Task: estimate the DFT-r2SCAN result for Rb3LiPu2O9 (space group P-3m1, no. 164).
Answer: volume 15.4 Å³ per atom

In the lab, Mg3Pd (P63cm) shows a volume of 19.39 Å³/atom (293 K, diffraction).
Q: What does DFT-r2SCAN give for Mg3Pd (space group P63/mmc, no. 194)?
A: The volume is 19.4 Å³ per atom.

Task: estimate the r2SCAN+rVV10 result for C10H14N4S2 (space group P21/c, no. 14).
Answer: volume 9.7 Å³ per atom

Q: What does DFT-r2SCAN give for TiNb3 (space group P4/mmm, no. 123)?
A: The volume is 17.9 Å³ per atom.

Q: What does r2SCAN+rVV10 give for K2CrSb2S6 (space group C2/m, no. 12)?
A: The volume is 24.9 Å³ per atom.

Task: estimate the DFT-r2SCAN result for Hf2Cr3Mn (space group C2/m, no. 12).
Answer: volume 16.0 Å³ per atom

Q: What does DFT-r2SCAN give for Y3Mg9Pd2 (space group Immm, no. 71)?
A: The volume is 22.9 Å³ per atom.

Q: What does DFT-r2SCAN give for In4Ga (space group P-1)?
A: The volume is 24.8 Å³ per atom.

Task: estimate the DFT-r2SCAN result for Na3Y2ScO6 (space group C2/m, no. 12).
Answer: volume 13.1 Å³ per atom

Task: estimate the r2SCAN+rVV10 result for AcNb6Cl18 (space group R-3, no. 148).
Answer: volume 26.2 Å³ per atom

Task: estimate the DFT-r2SCAN result for Ta2NbFe8Al (space group P3m1, no. 156).
Answer: volume 13.2 Å³ per atom

Task: estimate the DFT-r2SCAN result for Ag2InSbSe4 (space group I-4m2).
Answer: volume 23.1 Å³ per atom

Task: estimate the DFT-r2SCAN result for CsNa2(CO3)2 (space group C2/m).
Answer: volume 15.2 Å³ per atom

Q: What does DFT-r2SCAN give for Ti2CrIr (space group P4/mmm, no. 123)?
A: The volume is 14.4 Å³ per atom.

Q: What does DFT-r2SCAN give for AgNi4Se8 (space group F-43m, no. 216)?
A: The volume is 20.2 Å³ per atom.

Task: estimate the DFT-r2SCAN result for LaPd4Pt2 (space group I4/mmm, no. 139).
Answer: volume 17.5 Å³ per atom

Task: estimate the r2SCAN+rVV10 result for C10H7Cu3I2N2S (space group C2/m, no. 12).
Answer: volume 13.1 Å³ per atom

Task: estimate the DFT-r2SCAN result for BaMgAg2 (space group R-3m, no. 166).
Answer: volume 28.6 Å³ per atom

Q: What does r2SCAN+rVV10 give for La6SbAs3Te2 (space group C2/m, no. 12)?
A: The volume is 31.6 Å³ per atom.

Q: What does DFT-r2SCAN give for MgZr2Ga2 (space group P4/mbm)?
A: The volume is 19.3 Å³ per atom.

Q: What does DFT-r2SCAN give for Ca3Cu2In7 (space group R-3m, no. 166)?
A: The volume is 24.0 Å³ per atom.

Task: estimate the r2SCAN+rVV10 result for SnBiSb (space group P3m1, no. 156).
Answer: volume 30.2 Å³ per atom

Task: estimate the r2SCAN+rVV10 result for ReNCl4 (space group I4, no. 79).
Answer: volume 22.5 Å³ per atom

Q: What does r2SCAN+rVV10 give for NaAg5Cl12 (space group P-1, no. 2)?
A: The volume is 24.2 Å³ per atom.

Task: estimate the r2SCAN+rVV10 result for LaInTe2 (space group R3m, no. 160).
Answer: volume 37.2 Å³ per atom

Task: estimate the DFT-r2SCAN result for NbCo2Al3 (space group P4/mmm, no. 123).
Answer: volume 13.1 Å³ per atom

Task: estimate the DFT-r2SCAN result for TaV5Ru6 (space group Cmmm, no. 65).
Answer: volume 13.9 Å³ per atom

Task: estimate the r2SCAN+rVV10 result for Ca8P5 (space group Amm2, no. 38).
Answer: volume 25.3 Å³ per atom

Q: What does r2SCAN+rVV10 give for Rb4As2Se5 (space group Cm, no. 8)?
A: The volume is 36.5 Å³ per atom.

Task: estimate the r2SCAN+rVV10 result for C16H14N2O3 (space group P-1, no. 2).
Answer: volume 9.3 Å³ per atom

Task: estimate the DFT-r2SCAN result for Sc3RuPd2Ge3 (space group Amm2, no. 38).
Answer: volume 16.8 Å³ per atom

Task: estimate the DFT-r2SCAN result for Sr3AgAl3Ge2 (space group P-62m, no. 189).
Answer: volume 23.8 Å³ per atom